Formula	Space group	System	experimental value	Theory	Remark	Result
TaWTe3S	-	2D form	-	LDA+SOC	-	calculated energy gap 0.00 eV
BaSrHfTiO6	F-43m	-	-	PBE	-	heat of formation -3.19 eV/atom
WMoTe4	-	Br on the Te site (Br_Te) (next to 2 Mo and 1 W) in a sheet, 6.25% Br doping	-	PBEsol	-	z_max − z_min of the atomic positions 3.722 Å; ⟨d_NN⟩ (dopant site, 3-fold coordination) 2.583 Å; relative variation of the area per atom -0.671 %
ZrSiSe	P4/nmm	(100) surface, 7.2 Å film	-	SCAN	-	ionisation energy 4.87 eV
Hf7ZrCN7	P1	neutral missing N atom (v_N) (site 5 of 7), simulation box of 32 atoms	-	PBEsol	-	DOS within ~0.4 eV of E_F 0.278 states/eV per atom
In5As4Sb	R3m	-	-	PET-OMAD-S+D3(BJ) (machine-learned potential)	-	heat of formation -0.09 eV/atom
Si2CGe	P3m1	neutral interstitial O (O_i), simulation box of 32 atoms	-	PBE	-	DOS within ~0.4 eV of E_F 0.135 states/eV per atom
Ag5SnPbO6	P312	neutral missing O atom (v_O), pure-element reservoirs, 26-atom supercell	-	PBE	-	defect formation enthalpy ΔH_f 1.64 eV
GaIn3N4	P-43m	neutral missing In atom (v_In), simulation box of 32 atoms	-	PBEsol	-	total spin magnetic moment of the cell 3.072 Bohr magnetons; maximum local spin moment 0.700 Bohr magnetons
NbW2SiGe5	Cm	(010) slab, 7.0-Å-thick slab	-	PBEsol	-	calculated energy gap 0.00 eV
theta-alumina	-	(100) slab, 17.4-Å-thick slab	-	HSE06@PBE	-	ionisation energy 8.22 eV
MgMnSeTe	Pm	Cu on the Mn site (Cu_Mn), 1 out of 8	-	HSE06	doubtful: the moment doesn't fit the electron count, so bands are partly filled on this k-mesh	calculated largest gap near E_F 1.002 eV; calculated gap between the highest occupied and lowest unoccupied levels 0.000 eV; total spin magnetic moment of the cell 5 Bohr magnetons; maximum local spin moment 4.438 Bohr magnetons
Ga2Al3Sb5	Imm2	(100) slab, 4.4-Å-thick slab	-	SCAN	doubtful: it includes the strain energy of another functional's geometry	surface energy σ 0.54 J m⁻²
cobalt diphosphide	P2_1/c	(010) slab, 8.3-Å-thick slab	-	PBE	-	average nearest-neighbor distance ⟨d_NN⟩ 2.172 Å; slab thickness between the outermost nuclei 7.069 Å; min. internuclear distance 2.112 Å
rocksalt ytterbium monosulfide	Fm-3m	(001) slab, 8.5-Å-thick slab	bulk YbS (Fm-3m): band gap 1.3 eV	SCAN	4f levels left out	calculated energy gap 2.52 eV
Li3PS4	I-42m	neutral P-on-S antisite, 32-atom cell, from the pure elements	-	SevenNet-l3i5 (machine-learned potential)	-	defect formation enthalpy ΔH_f 1.90 eV